DFT (r2SCAN) gives monoclinic Mo2O5Zr (C2/m) a V/N of 12.8 Å³/atom.
r2SCAN+U predicts that rhombohedral Mn2O4Si (R-3) has a V/N of 13.6 Å³/atom. As measured, Mn2O4Si (Pnma) has a volume of 11.61 Å³/atom (diffraction).
DFT (r2SCAN) predicts that monoclinic N4OTi4 (Cm) has a V/N of 10.3 Å³/atom.
DFT (r2SCAN) gives monoclinic Ir2PtRuW (Cm) a V/N of 14.5 Å³/atom.
DFT (r2SCAN) predicts that YNbF6 (P3) has a V/N of 16.9 Å³/atom.
DFT (r2SCAN) gives CuGa3O6 (Pc) a V/N of 9.6 Å³/atom.
DFT-PBEsol gives RhB (P63/mmc) a V/N of 10.0 Å³/atom.
DFT (r2SCAN) predicts that orthorhombic NbO6SrV (P21212) has a V/N of 13.8 Å³/atom.
DFT (r2SCAN) gives tetragonal BaCu2Ti4 (P42/mnm) a V/N of 20.3 Å³/atom.
r2SCAN+U gives orthorhombic Fe3In4MnO12 (Pmmn) a V/N of 11.8 Å³/atom.
r2SCAN+rVV10 predicts that orthorhombic S4Sb3 (Pnma) (no spin) has a V/N of 25.1 Å³/atom.
DFT (r2SCAN) predicts that trigonal GaScZn2 (P3m1) has a V/N of 16.9 Å³/atom.